PBE+D3(BJ) gives 1T-TiSe2 (#164) a density of 5.558 g/cm³, a mean distance to the nearest neighbour of 2.541 Å, a lattice constant a of 3.482 Å, a lattice constant c of 5.857 Å and a mean distance from the Ti site to its 6 nearest neighbours of 2.541 Å. Measurements on TiSe2 (P-3m1) find a density of 5.26 g/cm³ (hexagonal) and a = 3.528, c = 6.003 Å.
PBEsol predicts that ScIn3N4 (#221) (-4.5% equibiaxial strain in (001)) has a density of 7.918 g/cm³, a mean distance to the nearest neighbour of 2.203 Å, a shortest distance from N to its first shell of neighbours of 2.203 Å, a longest distance from N to its first shell of neighbours of 2.407 Å and a strain normal to the (001) plane of 4.334 %.
PBEsol predicts that ZnGa2Se4 (Ama2) has a density of 5.216 g/cm³, a mean distance to the nearest neighbour of 2.414 Å, a lattice constant a of 7.796 Å, a lattice constant b of 7.784 Å and a lattice constant c of 10.93 Å. As measured, ZnGa2Se4 (I-4) has a density of 5.1 g/cm³.
r2SCAN predicts that ZrAl3-type Pd3In has a density of 11.28 g/cm³, a mean distance to the nearest neighbour of 2.794 Å, a lattice constant a of 4.086 Å, a lattice constant c of 15.30 Å and a mean distance from the In site to its 12 nearest neighbours of 2.829 Å.
PBE gives cubic PbTiO3 a density of 8.061 g/cm³, a mean distance to the nearest neighbour of 2.148 Å, a lattice constant a of 3.967 Å and a mean distance from the Pb site to its 12 nearest neighbours of 2.805 Å. Experimentally, it has a = 3.97 Å (cubic). Experimentally, PbTiO3 (P4mm) has a density of 7.9 g/cm³ (single crystal).
PBE predicts that KRbAu2 (#225) (-0.8% equibiaxial strain in (001)) has a density of 6.252 g/cm³, a mean distance to the nearest neighbour of 3.550 Å, a shortest distance from K to its first shell of neighbours of 3.550 Å, a longest distance from K to its first shell of neighbours of 3.550 Å and a strain normal to the (001) plane of 0.571 %.
PBEsol predicts that marcasite FeTe2 has a density of 8.451 g/cm³, a mean distance to the nearest neighbour of 2.515 Å, a lattice constant a of 5.175 Å, a lattice constant b of 6.162 Å, a lattice constant c of 3.834 Å and a mean distance from the Te site to its 4 nearest neighbours of 2.623 Å. When it is measured, the density is 8.094 g/cm³ (frohbergite, X-ray) and a = 5.29, b = 6.27, c = 3.86 Å (on the paper's own axes).
r2SCAN predicts that MgHgSe2 (R3m) has a density of 5.703 g/cm³, a mean distance to the nearest neighbour of 2.603 Å, a lattice constant a of 4.303 Å, a lattice constant c of 20.86 Å and a mean distance from the Se site to its 4 nearest neighbours of 2.628 Å.
PBEsol gives WC-type NbN (P-6m2) a density of 8.341 g/cm³, a mean distance to the nearest neighbour of 2.215 Å, a lattice constant a of 2.934 Å, a lattice constant c of 2.855 Å and a mean distance from the Nb site to its 6 nearest neighbours of 2.215 Å. Experiment gives it a = 2.95, c = 2.772 Å (WC type, N-deficient, NbN0.80-NbN0.90). Experiment gives NbN (cubic, Fm-3m) a density of 8.47 g/cm³ (298 K).
PBEsol predicts that In2GaAlO4 (P-3m1) has a density of 6.638 g/cm³, a mean distance to the nearest neighbour of 2.040 Å, a lattice constant a of 2.947 Å, a lattice constant c of 12.98 Å and a mean distance from the In site to its 2 nearest neighbours of 2.256 Å.
PBEsol gives SnPb2CGe2 (#119) a density of 7.365 g/cm³, a mean distance to the nearest neighbour of 2.507 Å, a lattice constant a of 4.154 Å, a lattice constant c of 18.04 Å and a mean distance from the Pb site to its 2 nearest neighbours of 2.402 Å.
r2SCAN predicts that VTaNb2N4 (#156) (P3m1 ordering, 14% unlike pairs) has a density of 9.527 g/cm³, a mean distance to the nearest neighbour of 2.179 Å, a lattice constant a of 2.907 Å and a lattice constant c of 22.57 Å.
PBE+D3(BJ) gives InBiO2 (#99) a density of 8.106 g/cm³, a mean distance to the nearest neighbour of 2.278 Å, a lattice constant a of 3.894 Å and a lattice constant c of 4.808 Å.
r2SCAN predicts that SnMgSeTe (#156) has a density of 4.290 g/cm³, a mean distance to the nearest neighbour of 2.731 Å, a lattice constant a of 4.898 Å, a lattice constant c of 6.514 Å and a mean distance from the Sn site to its 4 nearest neighbours of 2.891 Å.
LDA predicts that Hg2TiSe4 (I-4) has a density of 7.155 g/cm³, a mean distance to the nearest neighbour of 2.456 Å, a lattice constant a of 5.646 Å, a lattice constant c of 11.14 Å and a mean distance from the Ti site to its 4 nearest neighbours of 2.384 Å.
r2SCAN predicts that W2Nb3 (Fmmm) has a density of 12.60 g/cm³, a mean distance to the nearest neighbour of 2.755 Å, a lattice constant a of 3.224 Å, a lattice constant b of 4.563 Å, a lattice constant c of 23.17 Å and a mean distance from the Nb site to its 8 nearest neighbours of 2.834 Å.
PBEsol gives GaSb (#123) (remark: doubtful: the k-mesh, or the interpolation on it, may be too coarse) a density of 6.894 g/cm³, a mean distance to the nearest neighbour of 3.174 Å, a lattice constant a of 3.239 Å, a lattice constant c of 4.395 Å and a mean distance from the Ga site to its 14 nearest neighbours of 3.367 Å. In the lab, GaSb (F-43m) shows a density of 5.6 g/cm³ (solid at its melting point).
PBEsol predicts that Pt2GaAl2 (#156) has a density of 10.71 g/cm³, a mean distance to the nearest neighbour of 2.517 Å, a lattice constant a of 4.210 Å, a lattice constant c of 5.192 Å and a mean distance from the Pt site to its 11 nearest neighbours of 2.697 Å.
PBEsol gives PbSnGe2 (#115) a density of 6.539 g/cm³, a mean distance to the nearest neighbour of 2.675 Å, a lattice constant a of 4.385 Å, a lattice constant c of 6.221 Å and a mean distance from the Sn site to its 4 nearest neighbours of 2.662 Å.
PBEsol predicts that HfZrO4 (#65) has a density of 7.332 g/cm³, a mean distance to the nearest neighbour of 2.087 Å, a lattice constant a of 6.839 Å, a lattice constant b of 6.854 Å, a lattice constant c of 3.225 Å and a shortest distance from Zr to another atom of 2.094 Å.
PBE predicts that CaZn3O4 (#38) has a density of 4.562 g/cm³, a mean distance to the nearest neighbour of 2.024 Å, a lattice constant a of 3.397 Å, a lattice constant b of 6.822 Å, a lattice constant c of 9.431 Å and a mean distance from the Ca site to its 4 nearest neighbours of 2.186 Å.
PBEsol predicts that Hf2Zr3Pb (#187) has a density of 10.22 g/cm³, a mean distance to the nearest neighbour of 3.105 Å, a lattice constant a of 3.231 Å, a lattice constant c of 15.05 Å and a mean distance from the Pb site to its 12 nearest neighbours of 3.201 Å.
PBEsol predicts that NiSbS4 (#10) has a density of 4.611 g/cm³, a mean distance to the nearest neighbour of 2.346 Å, a lattice constant a of 5.279 Å, a lattice constant b of 3.509 Å, a lattice constant c of 6.003 Å and a β of the conventional cell of 90.03 °.
PBEsol predicts that Heusler TiCo2Sn ([110] axis strained uniaxially by +2%) has a density of 8.657 g/cm³, a mean distance to the nearest neighbour of 2.585 Å, a shortest distance from Sn to its first shell of neighbours of 2.594 Å, a longest distance from Sn to its first shell of neighbours of 2.621 Å and a mean transverse strain of -0.560 %. In experiments on unstrained TiCo2Sn (AlCu2Mn type, Fm-3m), the density is 8.49 g/cm³ (X-ray density).
PBE gives Sc2In2AlBN6 (Cm) a density of 4.926 g/cm³, a mean distance to the nearest neighbour of 1.862 Å, a lattice constant a of 5.774 Å, a lattice constant b of 10.15 Å, a lattice constant c of 10.15 Å and a β of the conventional cell of 90.34 °.
LDA predicts that WP (I41md) has a density of 12.59 g/cm³, a mean distance to the nearest neighbour of 2.440 Å, a lattice constant a of 3.199 Å, a lattice constant c of 11.07 Å and a mean distance from the W site to its 6 nearest neighbours of 2.443 Å. As measured, WP (MnP type, Pnma) has a density of 12.06 g/cm³ (direct density measurement).
PBEsol predicts that Pt2SSe (#187) has a density of 12.04 g/cm³, a mean distance to the nearest neighbour of 2.587 Å, a lattice constant a of 3.812 Å, a lattice constant c of 5.496 Å and a mean distance from the Pt site to its 8 nearest neighbours of 2.633 Å.
PBE gives ScIn3O6 (#8) a density of 6.009 g/cm³, a mean distance to the nearest neighbour of 2.093 Å, a lattice constant a of 12.26 Å, a lattice constant b of 3.307 Å, a lattice constant c of 6.893 Å and a β of the conventional cell of 106.2 °.
r2SCAN gives Hg7S4Se3 (#160) a density of 7.592 g/cm³, a mean distance to the nearest neighbour of 2.598 Å, a lattice constant a of 4.273 Å, a lattice constant c of 73.41 Å and a mean distance from the Hg site to its 4 nearest neighbours of 2.620 Å.
PBEsol predicts that Ga2SbP2As (#44) has a density of 4.936 g/cm³, a mean distance to the nearest neighbour of 2.443 Å, a lattice constant a of 3.875 Å, a lattice constant b of 14.10 Å, a lattice constant c of 4.902 Å and a mean distance from the Sb site to its 4 nearest neighbours of 2.679 Å.
PBE gives L12 Pt3In a density of 17.52 g/cm³, a mean distance to the nearest neighbour of 2.863 Å, a lattice constant a of 4.049 Å and a mean distance from the Pt site to its 12 nearest neighbours of 2.863 Å. As measured, it has a density of 18.33 g/cm³ (yixunite, given as specific gravity) and a = 3.99 Å (Cu3Au type).
PBEsol gives Hg5S4Se (#119) a density of 7.691 g/cm³, a mean distance to the nearest neighbour of 2.561 Å, a lattice constant a of 4.202 Å and a mean distance from the Hg site to its 4 nearest neighbours of 2.570 Å.